PBE0@PBE gives a sheet of MoWS$_{2}$Te$_{2}$ (remark: doubtful) an electron affinity (EA) of 4.10 eV.
SevenNet-l3i5 (machine-learned potential) predicts that CdI2-type nickel ditelluride has an atomic volume of 23.1 Å^3/atom. As measured, it has a volume of 22.94 Å³/atom (diffraction).
rVV10 gives a sheet of 2H-WTe2 [P63/mmc] (2 layers) an ionization potential of 4.72 eV.
DFT-LDA gives the trigonal In$_{2}$AlP$_{2}$As(11$\bar{2}$0) surface [P3m1] (4.2 Å film) an electron affinity (EA) of 3.81 eV.
PBE+D3(BJ) predicts that monoclinic SeS$_{11}$ [C2] has a mass per unit volume of 2.498 g/cm3, a ⟨d$_{NN}$⟩ of 2.088 Å, a unit-cell parameter c of 4.459 Å, a conventional unit cell angle β of 90.28 degrees, an average distance between Se and its 2 nearest neighbours of 2.238 Å and an average distance between S and its 2 nearest neighbours of 2.094 Å.
GGA-PBE gives a neutral tantalum-site vacancy (VTa) in orthorhombic TaTiSi$_{2}$ [Cmmm] (32-atom cell) an electronic DOS in a window of about ±0.4 eV centered on the Fermi energy of 0.593 states/eV per atom.
HSEsol predicts that cubic iridium triantimonide (IrSb$_{3}$) [Im$\bar{3}$] has a computed widest band gap in the vicinity of the Fermi level of 0.712 eV and a computed E$_{LUMO}$ − E$_{HOMO}$ of 0.712 eV.
GGA-PBEsol gives monoclinic Ga$_{4}$PAs$_{2}$Sb [Pm] an average distance between Ga and its 4 nearest neighbours of 2.480 Å.
DFT-LDA predicts that tetragonal ordered AlP$_{0.5}$As$_{0.5}$ [P$\bar{4}$m2] (remark: doubtful: it includes the strain energy of another functional's geometry) has a heat of formation of -0.55 eV atom⁻¹.
MS2 gives antimony replacing silicon (SbSi) in tetragonal trinickel silicide (Ni$_{3}$Si) [P4/mmm] (under +2% of biaxial strain in the (001) plane, 25% Sb) (remark: doubtful: the average over energy may be far from the value at the Fermi level itself, and can even change the other way) an electronic DOS in a window of about ±0.4 eV centered on the Fermi energy of 0.589 states/eV per atom.
GFN1-xTB (tight binding) predicts that trigonal B$_{2}$NAs [P3m1] has an atomic volume of 9.8 Å^3/atom.
r2SCAN meta-GGA predicts that a (11-20) film of AlBN$_{2}$ (about 8 Å thick ({110} on the underlying cubic axes)) has an ionization potential of 5.19 eV.
GGA-PBEsol gives the trigonal ordered Mg$_{0.5}$Zn$_{0.5}$O(11$\bar{2}$0) surface [P3m1] (6.5 Å film) an electron affinity (EA) of 3.62 eV.
GGA-PBEsol gives aluminum replacing zinc (AlZn) in tetragonal Pt$_{6}$ZnSn [P4/mmm] (1 in 4) an electronic DOS in a window of about ±0.4 eV centered on the Fermi energy of 0.613 states/eV per atom.
GGA-PBE gives mercury replacing aluminum (HgAl) (site 2 of 2) in D022 zirconium trialuminide (1 in 27) a substitution energy of 0.98 eV.
GGA-PBEsol gives the (11-20) surface of InGa2Al2As5 [R3m] (8.1 Å film) an electron affinity (EA) of 4.14 eV.
DFT-LDA predicts that neutral bismuth on the palladium site (BiPd) in tetragonal Bi$_{2}$Pd [I4/mmm] (27-atom cell) has an electronic DOS in a window of about ±0.4 eV centered on the Fermi energy of 0.429 states/eV per atom.
GGA-PBE gives the rhombohedral KYS$_{2}$(11$\bar{2}$0) surface [R$\bar{3}$m] (8.1 Å film) an electron affinity (EA) of 2.18 eV.
DFT-LDA predicts that a neutral palladium-site vacancy (VPd) in C15 Laves phase BaPd$_{2}$ [Fd$\bar{3}$m] (24-atom cell) has an electronic DOS in a window of about ±0.4 eV centered on the Fermi energy of 0.293 states/eV per atom.
HSE06 hybrid DFT gives a sheet of monoclinic arsenic triselenide (As$_{2}$Se$_{3}$) [C2/m] (2 layers) a computed band gap of 1.22 eV. Measurements on bulk As2Se3 (amorphous) find an optical gap of 1.77 eV.
GGA-PBE predicts that the monoclinic indium germanate(110) surface (15.9 Å film) has a ⟨d$_{NN}$⟩ of 1.852 Å, a film thickness t from the outermost nuclear positions of 15.27 Å and a shortest interatomic distance of 1.752 Å.
GGA-PBE gives a (100) slab of orthorhombic germanium diselenide (GeSe$_{2}$) [Fdd2] (9.8 Å film) an ionization potential of 5.45 eV.
r2SCAN+D3(BJ) predicts that a sheet of BiSbSeTe2 [P21/m] (1 layer) has a ⟨d$_{NN}$⟩ of 2.963 Å, a thickness t measured between outermost atomic centres of 7.167 Å, a unit-cell parameter a of 4.234 Å and a b of 7.352 Å.
LAK predicts that a neutral Ag vacancy in chalcopyrite AgGaS2 [I-42d] (32-atom cell, from the pure elements) (remark: doubtful: it includes the strain energy of another functional's geometry) has an E$_{f}$ of 1.42 eV.